Calculated properties

At the DFT-PBE level, LaYO3 [P3m1] (-1.5% biaxial strain in the (10-10) plane, other dimensions held) shows a calculated energy band gap of 4.09 eV.

At the PET-OMAD-S (machine-learned potential) level, ordered In0.5Al0.5N [#156] (+0.5% biaxial strain parallel to (0001)) shows an average volume per atom of 13.0 Å^3/atom.

At the DFT-PBEsol level, RhCuAl2 [#10] (remark: without LO-TO splitting) shows a highest phonon wavenumber at q = 0 (without LO–TO splitting) of 382 1/cm.

According to WC, Mg2AgCd [#225] (external pressure of 4 GPa) has an average DOS within approximately ±0.2 eV of the Fermi level of 0.252 states/eV per atom and an average band velocity magnitude at E_F of 13.30 10⁵ m/s.

According to MACE-MPA-0 (machine-learned potential), ordered In0.25Ga0.25Al0.5Sb0.25As0.75 [#38] has a heat of formation of -0.32 eV per atom.

In experiments on NaSn (I41/acd), the volume is 29.85 Å³/atom (295 K, diffraction). At the revPBE level, NaSn [#123] shows an average volume per atom of 27.9 Å^3/atom.

According to DFT (r2SCAN), ordered Ga0.75Al0.25Sb0.5As0.5 [#25] (+2% biaxial strain parallel to (100)) has a cell parameter a of 4.146 angstrom, a b-axis lattice constant of 8.541 angstrom, a c lattice constant of 12.01 angstrom, a mass density of 4.914 g/cm3, an average nearest-neighbor distance of 2.562 angstrom and a shortest Al–X distance (X in the first shell) of 2.499 angstrom.

At the DFT-PBE level, In2TlGaTe4 [I222] (-3.6% biaxial strain in the (100) plane) shows an average volume per atom of 31.3 Å^3/atom.

At the MACE-MPA-0+D3(BJ) (machine-learned potential) level, ordered InP0.25As0.5Sb0.25 [#156] shows a G_VRH of 20.14 GPa, a polycrystalline Young's modulus (Hill) of 53.90 GPa, a C11 of 81.99 GPa, a C12 of 47.30 GPa, a C13 of 34.00 GPa and a C33 of 106.1 GPa.

At the optB88-vdW level, CsBr [#221] (cell parameters taken from CsI) shows a hole conductivity effective mass (directional harmonic mean) of 1.645 m0.

At the DFT (LDA) level, GeSb2Se2Te2 [#166] (+3% biaxial strain parallel to (0001)) shows a calculated energy band gap of 0.00 eV.

According to RPBE, ScVC2 [#166] (-1.2% biaxial strain parallel to (10-10)) has an average DOS within approximately ±0.2 eV of the Fermi level of 0.212 states/eV per atom and an average band velocity magnitude at E_F of 4.155 10⁵ m/s.

According to PET-OMAD-S (machine-learned potential), W6PtAl [Pm-3] (+1.5% biaxial strain in the (001) plane) has a strain-induced change in total energy of 12.46 meV per atom and an average in-plane normal stress (+ tensile, − compressive) of 8.421 GPa.

At the revPBE level, an isolated sheet of WReTe4 shows a WF of 4.25 eV.

At the DFT (LDA) level, Mo6C5 [#12] shows a heat of formation of -0.04 eV per atom.

At the PBE+D3(BJ) level, Hf2TiSe6 [#164] (+1.6% biaxial strain parallel to (11-20)) shows a calculated energy band gap of 0.00 eV.

At the PET-OMat-S+D3(BJ) (machine-learned potential) level, ordered W0.5Mo0.5SSe [#156] (-1% biaxial strain parallel to (0001)) shows a wavenumber of the lowest-lying optical phonon at the Brillouin zone centre (negative if imaginary) of 15.78 1/cm.

When SiC (3C, F-43m) is measured, the smallest direct gap is 6.0 eV (298 K). According to DFT-PBE, 4H-SiC (starting from the P63mc structure) has a calculated E_g^dir of 3.354 eV.

According to DFT-PBE, TiSiN2O [Cc] has a calculated energy band gap of 2.47 eV.

At the PBE+D3(BJ) level, CdTe5 [#53] (+1% [010] uniaxial strain) shows a cell parameter a of 7.863 angstrom, a b-axis lattice constant of 6.179 angstrom, a c lattice constant of 7.644 angstrom, a mass density of 6.711 g/cm3, an average nearest-neighbor distance of 3.014 angstrom and a shortest Cd–X distance (X in the first shell) of 3.075 angstrom.

At the DFT-PBEsol level, ordered Cd0.5Hg0.5S0.5Se0.5 [#160] (+1.6% [0001] uniaxial strain) (remark: without LO-TO splitting) shows a highest phonon wavenumber at q = 0 (without LO–TO splitting) of 252 1/cm.

At the DFT (r2SCAN) level, cubic CaRuO3 [Pm-3m] shows a magnetic moment per atom of 0.41 μB/atom.

At the PET-OMAD-S (machine-learned potential) level, CsKMgTe2 [#115] (remark: without LO-TO splitting) shows a highest phonon wavenumber at q = 0 (without LO–TO splitting) of 229 1/cm.

At the MACE-MPA-0 (machine-learned potential) level, SnHfSi2O8 [Pmmm] shows a G_VRH of 110.7 GPa and a polycrystalline Young's modulus (Hill) of 281.8 GPa.

According to RPBE, ordered W0.875Mo0.125 [#12] has an average DOS within approximately ±0.2 eV of the Fermi level of 0.476 states/eV per atom.

At the r²SCAN+rVV10 level, NbPtS2Se2 [#156] shows a heat of formation of -0.75 eV per atom.

According to DFT (LDA), cubic SrSnO3 (external pressure of 4 GPa) (remark: doubtful) has a hole conductivity effective mass (directional harmonic mean) of 0.973 m0.

According to MACE-MPA-0 (machine-learned potential), LiAg2Sb [#225] has an average volume per atom of 19.1 Å^3/atom.

Experimentally, unstrained MnO2 (β, P42/mnm) has a band gap of 0.26 eV. At the DFT-PBEsol level, beta-MnO2 [#136] (+2.25% strain along [110], no Poisson relaxation) shows a calculated energy band gap of 0.00 eV.

At the DFT-PBE level, Au4In7Sb [#160] shows an average volume per atom of 25.2 Å^3/atom.

At the DFT-PBEsol level, Y2Sc3Al2N7 [#160] shows a heat of formation of -1.69 eV per atom.

At the DFT-PBEsol level, ordered Sr0.5Ca0.5F2 [#166] (+1.5% biaxial strain parallel to (0001)) (remark: without LO-TO splitting) shows a highest phonon wavenumber at q = 0 (without LO–TO splitting) of 324 1/cm.